Simulation summary

crystal	symmetry	system	theory	remark	result	experimental value
GeGa2Te4	-	2D sheet	PBEsol	without LO-TO splitting	highest Γ-point phonon frequency 195 1/cm	-
Ba2SnTiO6	Fm-3m	at 3 GPa	PBEsol	-	lowest zone-center optical phonon frequency (negative if imaginary) 128.2 1/cm; mean clamped-ion dielectric constant 5.296	-
monoclinic W3Ag	P2/m, No. 10	-1% uniaxial strain along [010]	EAM (force field)	-	mean atomic volume 17 Å^3/atom	-
monoclinic ScAlO3	C2/m, No. 12	-	PBEsol	-	lowest zone-center optical phonon frequency (negative if imaginary) 109.3 1/cm; mean clamped-ion dielectric constant 3.811; n∞ (orientational average) 1.952	-
hexagonal GeSiC2	P-6m2, No. 187	-	MACE-MPA-0+D3(BJ) (machine-learned potential)	doubtful: it relaxed to a cell whose proportions differ from the given one's by over 8%	mean atomic volume 15 Å^3/atom	-
rhombohedral MnS2	R-3m, No. 166	on the lattice of TaS2	LDA (VWN)	-	density of electronic states g(E) within roughly 0.2 eV on either side of the Fermi level 0.402 states/eV per atom; mean magnitude of the group velocity on the Fermi surface 1.968 10⁵ m/s; spin polarization near the Fermi level -15.37 %; maximum spin magnetic moment on a single atom 2.764 μ_B	unstrained MnS2 (pyrite, Pa-3): ordered moment = 5 μB (for Mn)
trigonal GaAlPSb	P3m1, No. 156	+1% biaxial strain in the (0001) plane	PBE+D3(BJ)	-	strain energy per atom 2.016 meV atom⁻¹; mean in-plane stress σ∥ (positive = tensile) 1.312 GPa	-
A15 V3Si	Pm-3n	+1.5% biaxial strain in the (001) plane, other dimensions held	PBEsol	-	average nearest-neighbor distance 2.396 Å; shortest V nearest-neighbour distance 2.320 Å; d_max from V to its first coordination shell 2.892 Å	-
orthorhombic Al2SeS	Pmn2_1, No. 31	-	PBEsol	doubtful	electron effective mass 0.88 m0	-
SnS	-	2D sheet, on the lattice of SnSe	r²SCAN	doubtful: it relaxed to a cell whose proportions differ from the given one's by over 8%	lowest zone-center optical phonon frequency (negative if imaginary) 61.32 1/cm	-
monoclinic Li2CuO2	C2/c, No. 15	-1% uniaxial strain along [100]	SCAN	-	density of electronic states g(E) within roughly 0.2 eV on either side of the Fermi level 0.440 states/eV per atom	-
cubic Mn3Pt	Pm-3m, No. 221	-	MACE-MPA-0 (machine-learned potential)	not the ground state	mean atomic volume 13 Å^3/atom	volume = 14.08 Å³/atom (diffraction)